| crystal | space group | system | functional | remark | result | expt. |
|---|---|---|---|---|---|---|
| HfIrGe | Pnma | neutral Ir interstitial, 24-atom cell | SG4 | - | electronic density of states near the Fermi level (within about 0.4 eV) 0.413 states/eV per atom | - |
| HgC4N2H4Br2 | C2/m | neutral C vacancy, 26-atom cell | r²SCAN+D3(BJ) | doubtful: the result may have an error that comes from the set-up or the analysis | average outward displacement of the defect's nearest neighbors -1.035 Å | - |
| CdSn4Te5 | I4/m | - | r²SCAN | - | electronic density of states near the Fermi level (within about 0.2 eV) 0.104 states/eV per atom | - |
| Pb3S2Se | No. 15 | (010)-oriented surface, 12.7 Å film | HSE | - | E_vac − E_CBM 3.31 eV | - |
| V2NiAu intermetallic | No. 123 | neutral vanadium antisite on the Au site, 32-atom cell, from the pure elements | r²SCAN+rVV10 | - | defect formation energy 0.40 eV | - |
| barium palladium boride BaPd4B | No. 62 | - | r²SCAN | - | a 6.141 Å; lattice parameter b 5.639 Å; cell parameter along the c axis 12.07 Å | - |
| Hf2SnS5Se | - | vanadium on the Hf site (next to 6 S) in a sheet, 1 in 6 | HSE | - | ionisation energy 6.75 eV | - |
| PS2 | No. 164 | - | vdW-DF3-opt1 | - | cell volume per atom 17.8 A^3/atom | - |
| barium gallium silicide Ba3Ga4Si2 | No. 12 | - | r²SCAN | - | closest atom–atom distance 2.473 Å | - |
| LiYbPb | - | (11-20) film, about 10 Å thick, with Au for the outermost Li | BEEF-vdW | - | E_vac − EF 4.11 eV | - |
| Ti5Ru3 intermetallic | No. 123 | (110)-oriented surface, 10.8 Å film | PET-MAD-S 1.6 (machine-learned potential) | - | surface energy 2.53 J/m^2 | - |
| NbRhNi2 intermetallic | No. 59 | - | r²SCAN | - | electronic density of states near the Fermi level (within about 0.2 eV) 0.449 states/eV per atom | - |
| LiGeBiTe3 | P3m1 | (11-20) surface, 8.5 Å film | r²SCAN | - | ionisation energy 4.78 eV | - |
| TiPo | No. 194 | - | GGA-PBEsol | - | E_f -0.23 eV per atom | - |
| La6Ge2Te3S | P-1 | - | GGA-PBEsol | - | electronic density of states near the Fermi level (within about 0.4 eV) 0.397 states/eV per atom | - |
| Au3In4Sn2 intermetallic | No. 119 | (100)-oriented surface, 7.0 Å film | HSE | doubtful: the cell's symmetry or starting geometry may have kept it from a lower structure | E_vac − EF 4.26 eV | - |
| CaZrO3 | R3c | (11-20) surface, 8.4 Å film | MS1 | - | E_vac − E_CBM 1.84 eV | - |
| 1T-PtSe2 | - | Sb(Pt) center, 1 in 9 | r²SCAN+D3(BJ) | - | substitutional energy 0.92 eV | - |
| PdAu4Ag3 intermetallic | No. 139 | (100)-oriented surface, 10.1 Å film | HSE12s | doubtful: it includes the strain energy of another functional's geometry | surface energy 0.94 J/m^2 | - |
| Ti3Pt5 intermetallic | No. 123 | - | r²SCAN | - | cell volume per atom 15.6 A^3/atom | Ti3Pt5 (Ibam): volume = 15.21 Å³/atom (diffraction) |
| indium gallium arsenide In5Ga3As8 | No. 6 | V(Ga)[0] center (site 1 of 3), 32-atom cell | HSE | - | calculated maximum gap around the Fermi energy 0.391 eV; calculated energy gap between occupied and unoccupied states 0.000 eV | - |
| Zr2Co3Si5 | C2/c | neutral Si-on-Co antisite (5-fold site), 40-atom cell | r²SCAN | - | average outward displacement of the defect's nearest neighbors 0.152 Å; maximum change in position of a host atom 0.219 Å | - |
| RuCo6Rh2 intermetallic | No. 71 | - | TM | - | electronic density of states near the Fermi level (within about 0.4 eV) 1.613 states/eV per atom | - |
| In4GaP3Sb2 | No. 22 | - | r²SCAN0+SOC | - | calculated maximum gap around the Fermi energy 1.283 eV; calculated energy gap between occupied and unoccupied states 1.283 eV | - |
| Y2Cu2Ga intermetallic | No. 12 | V(Y)[0] center, 35-atom cell, from the pure elements | r²SCAN+SOC | doubtful: it includes the strain energy of another functional's geometry | defect formation energy 1.94 eV | - |
| CdHgSSe | No. 156 | P(S) center (next to 4 Cd), 1 in 9 | HSE | doubtful: it includes the strain energy of another functional's geometry | substitutional energy 2.76 eV | - |
| W3MoS3Te5 | No. 1 | V(Te)[0] center (site 3 of 5), 24-atom cell, from the pure elements | r²SCAN | doubtful: it includes the strain energy of another functional's geometry | defect formation energy 2.28 eV | - |
| tungsten ruthenium silicide WRu5Si4 | No. 123 | V(Ru)[0] center (8-fold site), 40-atom cell, from the pure elements | PET-OMAD-S (machine-learned potential) | - | defect formation energy 2.28 eV | - |
| tin germanide Sn5Ge9 | No. 44 | In(Sn) center (site 3 of 5), 1 in 10 | rVV10 | - | electronic density of states near the Fermi level (within about 0.4 eV) 0.164 states/eV per atom | - |
| Mo4As5P | No. 8 | - | GGA-PBEsol | - | electronic density of states near the Fermi level (within about 0.4 eV) 0.284 states/eV per atom; ΔE_mix vs. P-6m2 Mo2P3 and P-6m2 Mo2As3 21.23 meV/atom | - |
| HfPt4S4Se6 | No. 8 | - | r²SCAN+D3(BJ)-ATM+SOC | doubtful: it includes the strain energy of another functional's geometry | E_f -0.67 eV per atom | - |
| TaNbW2 | Pmmm | neutral Nb vacancy, 32-atom cell, from the pure elements | SOGGA | doubtful: it includes the strain energy of another functional's geometry | defect formation energy 4.34 eV | - |